Simulation summary

r²SCAN gives GaB2P2Sb (P3m1, No. 156) a unit-cell parameter a of 3.600 Å, a lattice parameter c of 8.909 Å, a calculated density of 4.569 g cm⁻³ and a mean nearest-neighbour distance of 2.121 Å.
LC-ωPBE gives PbTe2 (Pnnm, No. 58) a computed band gap of 4.71 eV.
r²SCAN gives Sc2C (Fd-3m) a computed band gap of 0.00 eV.
HSE06 gives Ti2RhPtPb2 (P-6m2) a density of states within about 0.2 eV of the Fermi energy of 0.334 states/eV per atom.
HSE12 predicts that NaLaVO4 (P4/nmm, No. 129) (remark: not the ground state) has a maximum local spin moment of 0.774 μB.
r²SCAN gives NbInPb (Cmcm) a calculated density of 10.40 g cm⁻³, a mean nearest-neighbour distance of 2.918 Å, a unit-cell parameter a of 4.046 Å, a unit-cell parameter b of 15.83 Å, a lattice parameter c of 4.135 Å and an average distance from the Pb site to its 12 nearest neighbors of 3.228 Å.
r²SCAN predicts that GaS (Pnnm) (+1% uniaxial strain along [100]) has a longest S bond length in the first coordination shell of 2.336 Å and an average strain perpendicular to the loading direction of -0.258 %.
r²SCAN predicts that Co2NiSi3P6 (C2, No. 5) (external pressure of 8 GPa) (remark: without LO-TO splitting) has a highest Γ-point phonon frequency of 568 cm⁻¹.
As measured, TiS3 (P21/m) has a band gap of 1.0 eV. MVS gives titanium trisulphide (TiS3) (Cmcm, No. 63) a computed band gap of 0.47 eV.
rVV10 gives Mg2CdZn2Se5 (R3m, No. 160) a computed direct gap E_g,dir of 0.921 eV.
HISS predicts that Cu2CdSiSeTe3 (Cm) (-1% uniaxial strain along [100]) has an average volume per atom of 26.4 Å³ per atom.
HSE06 predicts that lanthanum nickel borocarbide (LaNi2B2C) (I4/mmm, No. 139) (remark: without LO-TO splitting) has a highest Γ-point phonon frequency of 1291 cm⁻¹.
N12 gives K2GaH5 (P4/mmm, No. 123) (lattice parameters set to K2AlH5 values) a lowest zone-centre optic mode frequency (negative when imaginary) of 86.90 cm⁻¹.
In the lab, unstrained InSb (sphalerite, F-43m) shows a band gap of 0.17 eV (300 K, direct). HSE06 gives wurtzite indium monoantimonide (+1.5% strain applied along the [0001] axis) a computed band gap of 0.25 eV.
r²SCAN gives Ba2SeTe (P4/mmm, No. 123) an average volume per atom of 40.6 Å³ per atom.
Experimentally, Ag2Se (P212121) has a band gap of 0.2 eV (polycrystal). HSE06 predicts that Ag2Se (Pnma) (remark: doubtful) has a computed band gap of 0.31 eV.